Calculated properties

Experiment gives YVO4 (I41/amd) a band gap of 3.8 eV (zircon, single crystal, optical absorption and reflectance). According to an optimally tuned hybrid with spin-orbit coupling, zircon-type YVO₄ has a theoretical band gap of 5.17 eV.